Computed values

DFT-r2SCAN run on Bi4Cs2O11 [C2/m, #12] finished: bulk modulus = 58 GPa
r2SCAN+U run on ZnMo2O4 [Pbcm] finished: bulk modulus = 164 GPa
DFT-r2SCAN run on C2TaY [Pnma, #62] finished: bulk modulus = 186 GPa
DFT-r2SCAN run on CaHf2MgO6 [R-3, #148] finished: bulk modulus = 150 GPa
DFT-r2SCAN run on chalcopyrite GeN2Zn finished: bulk modulus = 187 GPa
DFT-r2SCAN run on Pd3Th [Pm-3m, #221] finished: bulk modulus = 148 GPa
DFT-r2SCAN run on BO6Sb3 [P-1, #2] finished: bulk modulus = 25 GPa
DFT-r2SCAN run on O7V2Zn2 [P21/c, #14] finished: bulk modulus = 107 GPa [lab value: O7V2Zn2 (C2/c): bulk modulus = 58 GPa (powder, synchrotron XRD under pressure)]
DFT-r2SCAN run on O2PbZn [P3121, #152] finished: bulk modulus = 73 GPa
DFT-r2SCAN run on GaGe2Hf2Zn [Immm, #71] finished: bulk modulus = 114 GPa
DFT-r2SCAN run on Sc2ZrRe5 [R-3m] finished: bulk modulus = 226 GPa
DFT-r2SCAN run on Br8C12KSc8Ta8 [P-3m1, #164] finished: bulk modulus = 66 GPa
DFT-r2SCAN run on Bi2O6W [C2, #5] finished: bulk modulus = 66 GPa
DFT-r2SCAN run on BaCaO4Si [P212121, #19] finished: bulk modulus = 79 GPa
DFT-r2SCAN run on Ir4Na2Si4Y [I4/mmm, #139] finished: bulk modulus = 92 GPa
DFT-r2SCAN run on Nb12NiSi5 [I422, #97] finished: bulk modulus = 202 GPa